Simulation summary

Experimentally, Tb2O3 (C2/m) has a volume of 14.19 Å³/atom (diffraction). With r²SCAN, we obtain for Tb2O3 (space group P-3m1) a cell volume per atom of 13.7 A^3/atom. With r²SCAN, we obtain for Ba2Y(CO3)2F3 (space group Pbcn) an electron mass parallel to the c-axis of 2.0 mₑ, an electron effective mass along b of 5.2 mₑ and an electron effective mass along a of 17 mₑ. With r²SCAN, we obtain for WNi5Rh6 (space group C2/m) a mean atoms-in-molecules (AIM) basin volume for W of 12.8 Å³, a mean atoms-in-molecules (AIM) basin volume for Ni of 10.6 Å³ and a mean atoms-in-molecules (AIM) basin volume for Rh of 14.6 Å³. With r²SCAN, we obtain for FeRh5Pt4 (space group P4/mmm) a cell volume per atom of 14.2 A^3/atom. Calculations on Cs2NiCrSe4 (space group C2/c) with r2SCAN+rVV10 yield a principal component of the electric field gradient at the cesium site of 5.75 ×10²¹ V/m², an asymmetry parameter η of the Cs EFG tensor of 0.57, a magnitude of C_Q(Cs) of 0.477 MHz, a max. NQR freq. (Cs) of 0.099 MHz, a principal component of the electric field gradient at the nickel site of -9.63 ×10²¹ V/m² and an asymmetry parameter η of the Ni EFG tensor of 0.03. Calculations on C12H18N4O6U (space group P-1) with r2SCAN+rVV10 yield a single-crystal elastic constant C11 of 28.4 GPa, a single-crystal elastic constant C12 of 7.4 GPa, a single-crystal elastic constant C13 of 15.1 GPa, a single-crystal elastic constant C22 of 23.5 GPa, a single-crystal elastic constant C23 of 7.8 GPa and a single-crystal elastic constant C33 of 31.8 GPa. Calculations on CdZr4(PO4)6 (space group R-3) with r²SCAN yield a density of states effective mass for electrons of 22 mₑ, an effective conduction band density of states (300 K) of 2.5e+21 cm⁻³, an energy separation between the two lowest conduction bands of 0.31 eV, a hole effective mass m_h* of 3.1 mₑ, an effective hole mass for density of states calculations of 3.7 mₑ and an effective density of states in the valence band at 300 K of 1.8e+20 cm⁻³. Calculations on TlCoS4 (space group P-1) with r2SCAN+rVV10 yield a formation energy from the elements of -0.27 eV/atom. With r²SCAN, we obtain for MgPd6As (space group P4/mmm) a density of states at the Fermi level of 0.66 per eV per atom. Calculations on Pb2CoTeO6 (space group P-1) with r2SCAN+U yield a shortest Te–O bond length of 1.93 Å, a shortest Co–O bond length of 2.10 Å and a shortest Pb–O bond length of 2.59 Å. Calculations on Zr5Al2C3 (space group R-3m) with r²SCAN yield a reflectivity (450 nm) of 45 %, a reflectivity (550 nm) of 42 %, a reflectivity (633 nm) of 44 % and a reflectivity (650 nm) of 45 %. Calculations on SrNiS2 (space group P4/nmm) with r²SCAN yield a magnitude of C_Q(Ni) of 15.0 MHz and a max. NQR freq. (Ni) of 7.51 MHz.